DFT results

ordered GaTe0.5Se0.5 (P3m1, #156), sheet, 1 layer by PBE0@PBE → theoretical electronic band gap 2.71 eV [experimental value: GaTe0.5Se0.5 (alloy, monoclinic, C2/m): band gap 1.8 eV (nanostructure, photoluminescence)]